First-principles data

CuAg4 [P4/mmm] | DFT-r2SCAN | length of lattice vector a: 2.890 Å | c lattice constant: 19.31 Å | ρ_calc: 10.20 g/cc | average nearest-neighbor distance: 2.782 Å | minimum interatomic distance: 2.671 Å
CoCa2C2N2 [C2/c], Mn_{Co} defect, 1 in 4 | DFT-r2SCAN | length of lattice vector a: 10.93 Å | b-axis lattice constant: 7.336 Å | c lattice constant: 4.906 Å | average distance from the dopant site to its 4 nearest neighbors: 1.857 Å | relative variation of the volume per atom: 0.402 %
Cu2O [Pn-3m], P_{Cu} defect, 1 in 32 | DFT-r2SCAN | length of lattice vector a: 4.254 Å | average distance from the dopant site to its 2 nearest neighbors: 1.980 Å | relative variation of the volume per atom: 0.224 %
Bi5SbSe2Te7 [P1], I_{Se} defect (next to 6 Bi), 1 in 4 | r2SCAN+D3(BJ) | length of lattice vector a: 4.327 Å | b-axis lattice constant: 11.68 Å | c lattice constant: 11.44 Å | average distance from the dopant site to its 6 nearest neighbors: 3.341 Å | relative variation of the volume per atom: 1.931 %
CrCo2Ge [Fm-3m] | DFT-r2SCAN | length of lattice vector a: 5.688 Å
GaNiV [P-6m2] | DFT-r2SCAN | length of lattice vector a: 4.074 Å | c lattice constant: 2.626 Å | ρ_calc: 7.891 g/cc | average nearest-neighbor distance: 2.443 Å | minimum interatomic distance: 2.352 Å
CsCl-type RuTi, Cu_{Ti} defect, 1 in 16 | DFT-r2SCAN | length of lattice vector a: 3.058 Å | average distance from the dopant site to its 8 nearest neighbors: 2.693 Å | relative variation of the volume per atom: -0.830 %
Nd2LiO3H [Immm] | DFT-PBEsol | length of lattice vector a: 3.426 Å | b-axis lattice constant: 3.644 Å | c lattice constant: 12.43 Å | ρ_calc: 7.374 g/cc | average nearest-neighbor distance: 2.038 Å | minimum interatomic distance: 1.713 Å [measured: a = 3.485, b = 3.684, c = 12.644 Å (298 K, neutron powder diffraction, on the paper's own axes)]